Simulation summary

- SnSiO₄ in Cmmm, -1% uniaxial strain along [001]: DFT-PBEsol calculated bandgap 2.2 eV
- hexagonal Y₂O₃ in P-3m1: PBE0@PBE calculated bandgap 6.7 eV; vs expt.: Y2O3 (bixbyite, Ia-3): band gap = 5.5 eV
- Sr2SnRuO6 in I4/m: WC calculated bandgap 0.0 eV
- PbI₂, nanosheet: DFT-PBE calculated bandgap 2.5 eV
- GeSSe in P3m1, +2% uniaxial strain along [11-20]: r²SCAN+rVV10 calculated bandgap 0.0 eV
- LaB2O4Cl in P-1, at 12 GPa: DFT-r2SCAN calculated bandgap 5.7 eV
- FePb₂TaO₆ in Fm-3m, -2% biaxial strain in the (111) plane: WC (remark: doubtful: so small a gap may close between the k-points) calculated bandgap 0.0 eV
- Hg₂ZnTe₃ in C2, +1% biaxial strain in the (001) plane: GW (G0W0 from PBE) calculated bandgap 1.2 eV
- Ag₃NbSe₄ in Ima2: DFT-r2SCAN calculated bandgap 0.0 eV
- Bi2Te3 in R-3m, -2.25% biaxial strain in the (0001) plane, other dimensions held: DFT (LDA) calculated bandgap 0.2 eV; vs expt.: unstrained Bi2Te3 (tellurobismuthite, R-3m): band gap = 0.15 eV
- HfGeSi2O8 in I-4m2, -1% biaxial strain in the (001) plane: PBE0 calculated bandgap 4.1 eV
- YFe₅ in P6/mmm: PW91 calculated bandgap 0.0 eV